[HISS] SrY2F8 (C2/m), -0.5% [001] uniaxial strain: calculated energy band gap = 10.57 eV
[r²SCAN+D3(BJ)] orthorhombic silicon disulfide, -1.5% [100] uniaxial strain: softest optical mode frequency at q = 0 (negative if unstable) = 86.05 cm⁻¹
[GGA-PBEsol] Ti2PtNiGe2 (P-4m2) (remark: doubtful): static εr = 26.4
[r²SCAN+rVV10] Zn5S4Se (R3m): calculated direct band gap = 2.026 eV
[SevenNet-0 (machine-learned potential)] LaZn2Al2 (I4/mmm): volume = 20.0 Å3/atom; vs experiment: volume = 20.29 Å³/atom (diffraction)
[GGA-PBEsol] CaMg2S3 (C2/m): volume = 19.0 Å3/atom
[PET-OMAD-S (machine-learned potential)] YAuTe2 (R-3m): softest optical mode frequency at q = 0 (negative if unstable) = 42.96 cm⁻¹
[HSE] Nb6C2ON3 (Cm), under biaxial strain of +2.4% in the (001) plane, other dimensions fixed: calculated energy band gap = 0.00 eV